| crystal | symmetry | system | method | remark | result | experimental value |
|---|---|---|---|---|---|---|
| CuGaS2 | P63/mmc | - | PBE+U | - | average volume per atom 20.1 Å3/atom | CuGaS2 (I-42d): volume = 18.75 Å³/atom (diffraction) |
| TaWSi4 | Cmmm | -2.25% uniaxial strain along [001], other dimensions held | DFT (PBEsol) | - | DOS near EF (about ±0.2 eV) 0.239 states/eV per atom; E_strained − E_unstrained 10.66 meV atom⁻¹; uniaxial stress (tension positive) -11.10 GPa | - |
| WSeTe | - | two-dimensional structure, uniaxial strain of +2% in the sheet plane, transverse to the shortest primitive vector, no Poisson relaxation | HSE06 hybrid DFT | - | computed minimum direct band gap 1.835 eV | - |
| θ-Al2O3 | - | - | HSEsol | - | computed bandgap energy 6.20 eV | band gap = 7.4 eV (θ) |
| wurtzite GaN | P63mc | -1.5% uniaxial strain along [0001] | PBE+D3(BJ) | without LO-TO splitting | top zone-centre optical mode 684 cm-1 | unstrained GaN (P63mc): highest zone-centre phonon = 692 cm⁻¹ (300 K, inelastic x-ray scattering) |
| tetragonal rutile SnO2 | - | uniaxial ε_[001] = +1.6%, ε⊥ = 0 | PBE+D3(BJ) | - | computed minimum direct band gap 0.619 eV | unstrained SnO2 (rutile, P42/mnm): band gap = 3.5 eV |
| In3GaSe3S | P3m1 | - | PBE+D4 | - | hole effective mass (harmonic mean over directions) 0.168 mₑ | - |
| VAlO3 | R3c | ferromagnetically ordered | DFT-LDA | - | enthalpy of formation -3.09 eV atom⁻¹ | - |
| AlGaMgO4 | R3m | - | DFT (PBE) | - | mass per unit volume 4.128 g/cm³; average nearest-neighbour interatomic distance 1.946 Å; a 3.174 Å; cell parameter along the c axis 25.60 Å; avg. NN distance at the Al site (6 neighbors) 2.049 Å | - |
| ZrHf3C3Sn | P3m1 | pressurized to 6 GPa | LAK | - | computed bandgap energy 0.00 eV | - |
| K2S3 | Cmc21 | - | DFT (PBEsol) | - | mass per unit volume 2.238 g/cm³; average nearest-neighbour interatomic distance 2.506 Å; a 7.151 Å; unit-cell edge length b 9.977 Å; cell parameter along the c axis 7.254 Å; avg. 1NN shell distance (K site) 3.260 Å | density = 2.12 g/cm³ (directly measured, not X-ray density), a = 7.309, b = 9.914, c = 7.473 Å (diffraction, on the paper's own axes) |
| MgGeV2O8 | Amm2 | - | DFT (PBE) | - | average volume per atom 11.9 Å3/atom | - |
| CoPt2Ni | P3m1 | - | r2SCAN meta-GGA | - | a 2.684 Å; cell parameter along the c axis 8.602 Å; mass per unit volume 15.72 g/cm³; average nearest-neighbour interatomic distance 2.522 Å | - |
| MoCrAlC | P63mc | - | DFT (PBEsol) | - | enthalpy of formation -0.21 eV atom⁻¹ | - |
| LaLuO3 | P3m1 | pressurized to 4 GPa | DFT (PBE) | - | computed bandgap energy 4.20 eV | LaLuO3 (perovskite, Pnma) at ambient pressure: optical gap = 5.6 eV |
| 4H-ZnS | - | (0001) biaxial strain, ε = -2.25% | HSE06 hybrid DFT | - | computed bandgap energy 3.22 eV | unstrained ZnS (4H, P63mc): band gap = 3.85 eV |
| B5NP4 | Cm | -3% uniaxial strain along [010], other dimensions held | PBE+D3(BJ) | - | computed bandgap energy 0.57 eV | - |
| In2GaP3 | Imm2 | - | DFT-LDA | - | computed minimum direct band gap 0.460 eV | - |
| marcasite-type FeSe2 | Pnnm | (010) biaxial strain, ε = +2% | SevenNet-l3i5 (machine-learned potential) | without LO-TO splitting | top zone-centre optical mode 302 cm-1 | - |
| pretulite (ScPO4) | - | (001) biaxial strain, ε = -1% | DFT (PBEsol) | - | a 6.519 Å; cell parameter along the c axis 5.824 Å; mass per unit volume 3.755 g/cm³; average nearest-neighbour interatomic distance 1.640 Å; shortest bond length from P to its first coordination sphere 1.543 Å; longest P bond length in the first coordination shell 1.543 Å | unstrained ScPO4 (tetragonal, I41/amd): a = 6.578, c = 5.79 Å, density = 3.7 g/cm³ |
| WTiCAl | R3m | - | DFT (PBE) | - | average volume per atom 13.7 Å3/atom | - |
| MgTaNbO6 | P-421m | - | PBE0@PBE | - | computed bandgap energy 5.07 eV | - |
| 1T-SnSe2 | P-3m1 | +0.75% uniaxial strain along [11-20] | revPBE+D3(BJ) | doubtful: the gap is so narrow that the bands may be crossed or inverted | computed minimum direct band gap 0.522 eV | unstrained SnSe2 (CdI2 type, P-3m1): smallest direct gap = 1.62 eV (single crystal, 300 K, forbidden direct transitions, optical absorption edge) |
| MnAuNiIn | F-43m | +1.12% shear strain between [110] and [001] | vdW-DF | - | computed bandgap energy 0.00 eV | - |